Simulation summary

## KNa2PO4 [Pmn21]
r2SCAN+rVV10 results
ΔHf: -2.41 eV/atom

## β-GaSe [P63/mmc]
r2SCAN+rVV10 results
lowest zone-center optical phonon frequency: 18 cm⁻¹
highest phonon frequency at Γ with the non-analytical term correction: 310 cm⁻¹
minimum principal static dielectric constant εs,min: 5.98

## Cd3Si8C8 [P-3m1]
r2SCAN results
ΔHf: -0.21 eV/atom

## antiperovskite Mn3CuN [Pm-3m]
PBE results
volume: 11.3 Å³/atom

## YNiC [#123]
r2SCAN results
ΔHf: -0.38 eV/atom

## LuAgTe2 [#141]
r2SCAN+rVV10 results
theoretical density: 8.01 g cm⁻³
formation energy with respect to competing phases: 79 meV/atom
crystal binding energy relative to isolated atoms: 4.11 eV/atom
experiment: LuAgTe2 (trigonal, CuScS2 type, P3m1): density = 8.06 g/cm³ (X-ray)

## PdSe6Br2 [#2]
optB86b-vdW results
magnetic moment: 0.00 μ_B/atom

## URuB4 [#65]
r2SCAN results
theoretical density: 10.37 g cm⁻³
formation energy with respect to competing phases: -49 meV/atom
crystal binding energy relative to isolated atoms: 6.67 eV/atom
DOS at EF: 0.51 per eV per atom

## LaZn2P2 [P-3m1]
r2SCAN results
theoretical density: 5.49 g cm⁻³
formation energy with respect to competing phases: 46 meV/atom
crystal binding energy relative to isolated atoms: 3.58 eV/atom
DOS at EF: 0.38 per eV per atom

## SnSb2 [#164]
r2SCAN, for the best-conducting or the mean polarisation results
ħω_p of the lowest plasmon (most conductive polarisation or polarisation average): 5.08 eV

## Cs3TlF4 [Pm-3m]
HSE06 results
calculated direct gap Eg^dir: 5.99 eV
theoretical density: 5.28 g cm⁻³
formation energy with respect to competing phases: 29 meV/atom

## ScNi2Ga [#225]
PBEsol results
volume: 13.2 Å³/atom
experiment: volume = 13.67 Å³/atom (diffraction)

## InBr2 [#52]
HSE06 results
calculated band gap: 2.80 eV

## CuZnP [F-43m]
HSE06, of the electrons alone, at long wavelengths results
n_max − n_min: 0.000
refractive index n: 3.870

## Na2AlBS4 [I-4]
r2SCAN+rVV10 results
ΔHf: -1.12 eV/atom

## Sr3TlN [Pm-3m]
r2SCAN, for the best-conducting or the mean polarisation results
ħω_p of the lowest plasmon (most conductive polarisation or polarisation average): 6.72 eV

## Li2NiGa [#216]
r2SCAN results
ΔHf: -0.26 eV/atom

## Ti2NbO2N3 [#36]
r2SCAN, of the electrons alone, at long wavelengths results
refractive index n: 3.065
n_max − n_min: 0.765

## TiSb2O5 [#44]
r2SCAN+rVV10 results
ΔHf: -2.05 eV/atom

## ScRh4In3 [#229]
r2SCAN results
ρph(300 K) along the best-conducting direction (r2SCAN): 16.99 micro-ohm cm
ρ_max/ρ_min over crystal directions in r2SCAN: 1
r2SCAN electron-phonon resistivity at 77 K in the Ziman approximation: 2.90 micro-ohm cm
temperature coefficient of the phonon-limited resistivity at room temperature in r2SCAN: 0.36 % per K
Drude scattering time τ at room temperature: 26.0 fs
unscreened plasma frequency ωp from the r²SCAN functional: 3.32 eV

## wurtzite MnS
HSE06 results
calculated band gap: 3.94 eV

## LiAgNb2O6 [R3]
r2SCAN, static, by perturbation theory results
powder-averaged static SHG coefficient: 12.87 pm/V
max. static d_eff (all polarizations parallel): 22.97 pm/V

## ordered K0.5Na0.5ZnP [#51]
rev-vdW-DF2 results
ΔHf: -0.46 eV/atom

## Hg2NbOF5 [P1]
r2SCAN+D4 results
magnetic moment: 0.00 μ_B/atom